Calculated properties

When wurtzite ZnO (space group P63mc) (-1.5% biaxial strain in the (0001) plane) is calculated with HSE06@PBE, the calculated direct gap Eg,dir is 2.569 eV. In experiments on unstrained ZnO (P63mc), the band gap is 3.2 eV (bulk).

We ran SevenNet-0 (machine-learned potential) on LaB6 (space group Pm-3m, #221) (+1% uniaxial strain parallel to [001]) and found that its strain energy is 0.898 meV/atom and its uniaxial stress (tension positive) is 2.808 GPa.

We ran GGA-PBEsol on ordered Sc0.5Al0.5N (space group P4/mmm, #123) (+3.6% uniaxial strain parallel to [110]) and found that its Poisson's ratio (Voigt–Reuss–Hill average) is 0.181, its polycrystalline P-wave velocity is 10.23 km s⁻¹, its isotropic aggregate VS is 6.380 km s⁻¹ and its Debye temperature ΘD from the average sound velocity is 967.6 K.

We ran GGA-PBE on ZnTe (+2% uniaxial strain parallel to [111]) and found that its average volume per atom is 29.6 Å³ per atom. In experiments on unstrained ZnTe (F-43m), the volume is 28.22 Å³/atom (diffraction).

When 3C-SiC (-2% uniaxial strain parallel to [001]) is calculated with TPSS, the directional harmonic mean hole mass ⟨1/mh*⟩⁻¹ is 0.506 m_e. In experiments on unstrained SiC (3C, F-43m), the hole mass is 0.45 m_e.

We ran GGA-PBEsol on O3-TiNaO2 and found that its density ρ is 4.114 g/cm^3, its average distance from each atom to its closest neighbor is 2.127 Å, its cell length a is 2.956 Å, its c is 16.46 Å and its ⟨d⟩ from the Ti site to its 6 NNs is 2.058 Å. In the lab, it shows a = 3.045, c = 16.262 Å (295 K, powder diffraction).

We ran GGA-PBE on rutile SnO2 (space group P42/mnm, #136) (+0.75% equibiaxial strain in (001)) and found that its me* is 0.16 m_e. As measured, unstrained SnO2 (P42/mnm) has an electron mass of 0.3 m_e (density-of-states).

We ran GGA-PBEsol on AlInScN3 (space group P3m1, #156) and found that its ΔHf is -1.02 eV atom⁻¹.

We ran WC on AlN (-2% equibiaxial strain in (0001)) and found that its me* is 0.31 m_e.

We ran DFT-LDA on Ga3Pt (space group Pm-3n) (on the lattice of Ti3Pt) and found that its near-Fermi-level density of states (DOS, window half-width ≈ 0.2 eV) is 0.380 states/eV per atom.

When Si (3 GPa) is calculated with GGA-PBEsol, the cell length a is 5.381 Å, the density ρ is 2.394 g/cm^3, the average distance from each atom to its closest neighbor is 2.330 Å, the min. Si–1NN distance is 2.330 Å, the maximum distance from Si to its first-shell neighbors is 2.330 Å and the volume change is -2.954 %. When Si (Fd-3m) at ambient pressure is measured, a = 5.43 Å (298 K). When Si (diamond type, Fd-3m) at ambient pressure is measured, the density is 2.33 g/cm³.

When δ′-NbN (space group P63/mmc) is calculated with GGA-PBE, the near-Fermi-level density of states (DOS, window half-width ≈ 0.2 eV) is 0.213 states/eV per atom, the ⟨vF⟩ is 4.313 10⁵ m/s, the directionally averaged bare plasma frequency is 3.212 eV, the in-plane Drude plasma frequency is 3.009 eV, the free-carrier plasma energy in the c direction is 3.583 eV and the ρ × λ (directional average) is 22.35 10⁻¹⁶ Ω m². In the lab, NbN (Fm-3m) shows a plasma energy of 10.6 eV (film, ellipsometry) and a plasma energy of 8.89 eV (film, Drude-Lorentz fit to a published dielectric function).